First-principles data

Q: What does PET-MAD-S 1.6 (machine-learned potential) give for In4GaSb2As3 in R3m, rhombohedral?
A: The bulk modulus is 50 GPa.

Q: What does r²SCAN+rVV10 give for TaSi3C3Sn in P3m1, trigonal?
A: The calculated band gap is 0.00 eV.

Task: estimate the SCAN result for Sn2Ge2SSe3 in R-3m, rhombohedral.
Answer: average volume per atom 23.8 Å3/atom

Q: What does Stillinger-Weber (force field) give for ZnTe in P63mc, hexagonal?
A: The average volume per atom is 28.4 Å3/atom.
Measurements on ZnTe (F-43m) find a volume of 28.22 Å³/atom (diffraction).

Q: What does SevenNet-l3i5 (machine-learned potential) give for Fe3Ni3AlSb in Amm2, orthorhombic?
A: The average volume per atom is 12.6 Å3/atom.

Task: estimate the MS2 result for Ge8Si7C in Cm, monoclinic.
Answer: DOS near EF (about ±0.4 eV) 0.047 states/eV per atom

Q: What does MACE-MPA-0+D3(BJ) (machine-learned potential) give for LuGa2AlO6 in Cm?
A: The wavenumber of the lowest-lying optical phonon at the Brillouin zone centre (negative if imaginary) is 92.83 1/cm.

Task: estimate the HSE06@PBE result for Zr3Ge3N8 in R3, rhombohedral.
Answer: calculated minimum direct band gap 3.297 eV

Task: estimate the GGA-PBE result for W2NbSi6 in C2/m, monoclinic.
Answer: mean distance between the niobium site and the 10 closest atoms 2.668 Å

Q: What does DFT-LDA give for ordered AlSe0.5S0.5 in P-6m2, hexagonal?
A: The mh* (harmonic average over directions) is 0.473 m₀.

Q: What does PET-MAD-S 1.6+D3(BJ) (machine-learned potential) give for MgHg4SSe4 in Imm2?
A: The average volume per atom is 27.8 Å3/atom.

Q: What does HSE06 hybrid DFT give for La2PbSnO6 in R-3, rhombohedral (under biaxial strain of +1% in the (0001) plane)?
A: The calculated band gap is 3.37 eV.